Simulation summary

Formula, Symmetry, System, Method, Remark, Result, experiment
rhombohedral CrBaF6, #166, NM calculation, DFT-LDA, -, mean density of states in a window of roughly ±0.4 eV centred on EF 1.033 states/eV per atom, -
FePd6Co, P4/mmm, -, DFT-LDA, -, mean density of states in a window of roughly ±0.2 eV centred on EF 1.407 states/eV per atom; spin polarization P close to the Fermi level -61.25 %; largest on-site spin moment 3.192 μB, -
trigonal NiPt2Rh3, #156, -, GGA-PBEsol, not the ground state, formation energy per atom 0.07 eV/atom, -
zinc blende Si0.5Sn0.5, -, -, PET-OMat-S (machine-learned potential), -, average volume per atom 28.0 A^3/atom, -
trigonal PtK2C6N6, #162, -, r²SCAN, -, average volume per atom 21.3 A^3/atom, "volume = 21.02 Å³/atom (296 K, diffraction)"
rhombohedral CdPb3Te4, #166, -, optB88-vdW, -, theoretical minimum direct band gap 0.749 eV, -
triclinic CrTiSr2O6, #1, -, PBE+U, -, total magnetic moment per atom 0.20 μB/atom, -
Zn3V2O8, R-3m, -2% biaxial strain in the (0001) plane, HSE, -, perpendicular strain ε⊥ along the (0001) normal 1.581 %, -
orthorhombic YMg3Te4, #65, biaxially strained by +3% in the (001) plane, r²SCAN, -, average volume per atom 28.7 A^3/atom, -
Ta2NbS4, Pm, -, PET-MAD-S 1.6 (machine-learned potential), -, average volume per atom 19.2 A^3/atom, -
MgAu2SiS2Se2, C2, -, r²SCAN, -, elastic Debye temperature θD 164.1 K, -
monoclinic AgBa4P, #10, -, r²SCAN, -, formation energy per atom -0.54 eV/atom, -
orthorhombic In2CuNaSe4, #42, -, PBEsol+D3(BJ), doubtful: the gap is so narrow that the bands may be crossed or inverted, theoretical Eg 0.12 eV, -
hexagonal Pd6VNb, #187, -, r²SCAN, -, mean density of states in a window of roughly ±0.2 eV centred on EF 0.600 states/eV per atom; spin polarization P close to the Fermi level 25.11 %; G_VRH 72.86 GPa; Young's modulus E in the Hill approximation 194.8 GPa; elastic modulus C11 321.4 GPa; elastic modulus C12 138.7 GPa, -
cubic Mg2Ho, #227, -, GGA-PBEsol, -, mean density of states in a window of roughly ±0.2 eV centred on EF 6.354 states/eV per atom; spin polarization P close to the Fermi level -88.88 %; largest on-site spin moment 3.441 μB, -
CrRhF6, P-31c, -, MACE-MPA-0 (machine-learned potential), -, incompressibility 57 GPa, -
U3Si, I4/mmm, started as C2/m, MS-PBEl, -, formation energy per atom -0.16 eV/atom, "U3Si (I4/mcm): formation enthalpy = -100 kJ/mol, or -0.27 eV/atom (fluorine bomb calorimetry)"
trigonal PtNi6Ge4, #156, "[11-20], [0001] shear strain component = +4.5%", SCAN+rVV10, -, mean density of states in a window of roughly ±0.4 eV centred on EF 0.572 states/eV per atom, -
CdZn2O3, I-4m2, -, GGA-PBEsol, -, average volume per atom 13.2 A^3/atom, -
monoclinic C5H10N2O6, #4, under 2 GPa, CHGNet 0.3.0+D3(BJ) (machine-learned potential), doubtful: it relaxed to a cell whose proportions differ from the given one's by over 8%; without LO-TO splitting, maximum zone-center phonon frequency (no LO-TO splitting) 3457 cm^-1, -
Ag3Cu5, Cm, -, EAM (force field), -, incompressibility 113 GPa, -
CaC2, P-1, -, PET-OMAD-S (machine-learned potential), -, average volume per atom 15.5 A^3/atom, volume = 16.32 Å³/atom (diffraction)
orthorhombic CrV2Ti, #71, -, r2SCAN+rVV10, -, mean density of states in a window of roughly ±0.2 eV centred on EF 1.226 states/eV per atom; avg. Fermi velocity vF 3.022 10⁵ m/s, -
cubic ReNa3H6, #225, -, PET-OMat-S (machine-learned potential), -, wavenumber of the lowest-lying optical phonon at the Brillouin zone centre (negative if imaginary) -250.9 cm^-1, -
orthorhombic TiZr2Ge, #63, -, r²SCAN, -, formation energy per atom -0.39 eV/atom, -
orthorhombic TiHf2SiO8, #35, biaxially strained by -3% in the (001) plane, GGA-PBEsol, without LO-TO splitting, maximum zone-center phonon frequency (no LO-TO splitting) 899 cm^-1, -
BiAs7S12, Pm, -, r2SCAN+D3(BJ), -, average volume per atom 22.4 A^3/atom, -
monoclinic Au2Ba3P4, #12, -, GGA-PBEsol, -, incompressibility 67 GPa, -
Sn6GeC5, P3m1, -, GGA-PBEsol, -, formation energy per atom 0.88 eV/atom, -
hexagonal Al3CoTa2, #194, -, r²SCAN, -, average volume per atom 14.5 A^3/atom, -
hexagonal Au5Ba, #191, -, GGA-PBEsol, -, formation energy per atom -0.44 eV/atom, -
rhombohedral Nb3TiCN3, #160, biaxially strained by -3% in the (10-10) plane, GGA-PBEsol, -, average volume per atom 10.0 A^3/atom, -